Computed values

SiS2 (No. 137) was studied in HSE06+BSE, where its real part of the complex refractive index at 589 nm with excitonic effects equals 2.449.
K3RbAg2Bi2 (No. 6) was studied in DFT (r2SCAN), where its lowest Γ-point phonon frequency excluding acoustic modes (imaginary reported as negative) equals 37.61 cm^-1.
Within DFT (PBEsol), Pd9InSb2 (P-3m1) (+6.75% shear strain between [0001] and [1-100]) is found to have a lowest Γ-point phonon frequency excluding acoustic modes (imaginary reported as negative) of 25.76 cm^-1.
Within mBEEF, LiScSe2 (No. 166) is found to have a formation energy from the elements of -1.7 eV/atom.
Within hybrid DFT (HSE06), HfZr2Ti6CN2 (No. 8) is found to have a calculated band gap E_g of 0.0 eV.
SrZrTeO6 (No. 149) was studied in MACE-MPA-0 (machine-learned potential), where its stiffness matrix element C44 equals 32.84 GPa, its Voigt-Reuss-Hill Poisson ratio ν_VRH equals 0.293, its polycrystalline longitudinal sound velocity equals 5.360 km/s, its aggregate shear-wave velocity V_S equals 2.898 km/s and its elastic-constant Debye temperature T_D equals 385.6 K.
Within DFT (PBEsol), La4Ti3O12 (No. 148) ((11-20) in-plane biaxial strain of +1.2%) is found to have an average volume per atom of 12 Å³/atom. As measured, unstrained La4Ti3O12 (R-3) has a volume of 12.33 Å³/atom (diffraction).
Within r2SCAN+D3(BJ), Be3HgS2Se2 (Fmm2) is found to have an electron effective mass of 0.30 m_e.